Calculated properties

Cd3HgSe4 (Pm); PBE0; theoretical minimum vertical band gap: 1.759 eV
SrLaBiZrO6 (R3); PBEsol; ΔE_f: -2.8 eV atom⁻¹
HfZrTaS6, sheet, +1.2% biaxial strain in its plane; HSE06; density of states within about 0.2 eV of the Fermi energy: 0.222 states/eV per atom
GeH3F2NOS (P-1), at 0.5 GPa; r2SCAN+rVV10+SOC; average volume per atom: 13 A^3/atom
PbIn2SnO6 (R-3); r²SCAN; effective mass of electrons: 0.30 m_e
Y2C3N6 (C2/m), +1% uniaxial strain along [010]; PBEsol (remark: doubtful); orientationally averaged effective hole mass (harmonic average): 1.469 m_e
Pd3Pt9Al4 (Amm2); r²SCAN; ΔE_f: -0.7 eV atom⁻¹
Co5Ni6Al (Immm); r²SCAN (remark: without LO-TO splitting); highest-frequency Γ mode without LO–TO splitting: 341 cm⁻¹
La3TiAl2O9 (P-3m1); r²SCAN; a-axis length: 5.415 angstrom; c-axis lattice parameter: 6.688 angstrom; theoretical density: 6.478 g cm⁻³; mean distance to the closest neighbouring atom: 2.054 angstrom
LaPdZn (Pnma), -2% uniaxial strain along [001]; PBEsol; density of states within about 0.4 eV of the Fermi energy: 0.664 states/eV per atom; strain energy: 1.200 meV/atom; axial stress under uniaxial loading (tensile positive): -0.688 GPa
Na2HgF6 (Fm-3m); PBEsol; average volume per atom: 14 A^3/atom
β-manganese pyrovanadate (C2/m); PBEsol+U; average volume per atom: 13 A^3/atom; vs experiment: volume = 12.85 Å³/atom (diffraction)
Sc4PAsBi2 (P2/m); PBEsol; density of states within about 0.2 eV of the Fermi energy: 0.369 states/eV per atom
Pb3ZrTiRuO9 (Amm2); r²SCAN; longest Zr–neighbour distance in the first coordination sphere: 2.190 angstrom
Pb2GeCl6 (R-3m); rVV10; C13: 15.72 GPa; C33: 20.90 GPa; C44: 9.45 GPa; Poisson's ratio (Voigt–Reuss–Hill average): 0.315
NaSrSnNbO6 (F-43m); HSE06; a-axis length: 7.993 angstrom; theoretical density: 5.440 g cm⁻³; mean distance to the closest neighbouring atom: 2.142 angstrom
TaPd7 (C2/m); GFN1-xTB (tight binding); minimum optical phonon frequency ω_min at the Γ point (imaginary modes negative): 82.56 cm⁻¹
SrCaSiO4 (Cmcm); r²SCAN (remark: doubtful); orientationally averaged effective hole mass (harmonic average): 1.100 m_e
hexagonal zirconium monoxide (P-62m), at 10 GPa; CHGNet 0.3.0 (machine-learned potential); average volume per atom: 12 A^3/atom; vs experiment: ZrO (Fm-3m) at ambient pressure: volume = 12.33 Å³/atom (diffraction)
TiNi4Pt5 (P4/mmm); WC; density of states within about 0.2 eV of the Fermi energy: 1.442 states/eV per atom; spin polarization around the Fermi energy: -28.46 %; largest on-site spin moment: 0.617 Bohr magnetons
Sb2AlP2As (I4/mmm); PBEsol+D3(BJ) (remark: doubtful); density of states within about 0.2 eV of the Fermi energy: 0.199 states/eV per atom
thallium(I) arsenate (P-43n); r²SCAN; average volume per atom: 20 A^3/atom
CsPrCdSe3 (Cmcm), -3% biaxial strain in the (001) plane; PBEsol; a-axis length: 4.206 angstrom; lattice parameter b: 15.30 angstrom; c-axis lattice parameter: 11.31 angstrom; theoretical density: 5.684 g cm⁻³; mean distance to the closest neighbouring atom: 2.804 angstrom; shortest Se–X distance (X in the first shell): 2.592 angstrom; vs experiment: CsPrCdSe3 (Cmcm): a = 4.356, b = 15.747, c = 11.348 Å (153 K, diffraction, on the paper's own axes); unstrained CsPrCdSe3 (orthorhombic, Cmcm): density = 5.318 g/cm³ (153 K, calculated from X-ray cell)
RhC6N6H3 (P-31m); PBEsol; average volume per atom: 14 A^3/atom